Crystal & Symmetry & System & Theory & Remark & Result & experiment \\
\hline
NaInS2 & P-3m1 & - & HSE12 & - & computed minimum direct band gap 3.425 eV & - \\
alpha-PbO2-type germanium dioxide & Pbcn, No. 60 & - & HSE & - & computed minimum direct band gap 3.984 eV & GeO2 (rutile, P42/mnm): optical gap = 5.35 eV (direct-allowed transition) \\
tetragonal Mg2AuGaSe4 & I-42m, No. 121 & at 2 GPa & MN15 & - & computed minimum direct band gap 3.410 eV & - \\
C40 chromium disilicide & - & -0.5% biaxial strain in the (0001) plane & revM11 & - & computed minimum direct band gap 6.312 eV & unstrained CrSi2 (P6222): smallest direct gap = 0.67 eV (optical absorption) \\
tetragonal Cs2GeCl5I & I4mm, No. 107 & +1.5% biaxial strain in the (110) plane & HISS & - & computed minimum direct band gap 2.595 eV & - \\
rhombohedral SnZrCl6 & R-3, No. 148 & - & HLE17 & - & computed minimum direct band gap 2.731 eV & - \\
trigonal In5AlAs2Sb4 & P3m1, No. 156 & - & HISS+SOC & doubtful: the gap is so narrow that the bands may be crossed or inverted & computed minimum direct band gap 0.097 eV & - \\
tetragonal NaLaGeO4 & P4/nmm, No. 129 & - & HSE & - & computed minimum direct band gap 3.873 eV & - \\
rocksalt yttrium nitride & - & -1.5% uniaxial strain along [001] & HSE & - & computed minimum direct band gap 1.474 eV; total energy per atom referenced to zero strain 3.243 meV per atom; uniaxial normal stress (compression negative) -4.891 GPa & unstrained YN (Fm-3m): smallest direct gap = 1.45 eV (powder, optical absorption edge) \\
tetragonal hafnium oxide & - & - & r²SCAN & - & computed minimum direct band gap 5.375 eV & HfO2 (monoclinic, P21/c): smallest direct gap = 5.61 eV (powder, 300 K, diffuse reflectance) \\
Rb2PdS2 & Immm & +1% uniaxial strain along [100] & PBE0+SOC & - & computed minimum direct band gap 3.511 eV & - \\
monoclinic Cu2SiSe3 & Cc, No. 9 & - & RS-DDH & - & computed minimum direct band gap 1.249 eV & - \\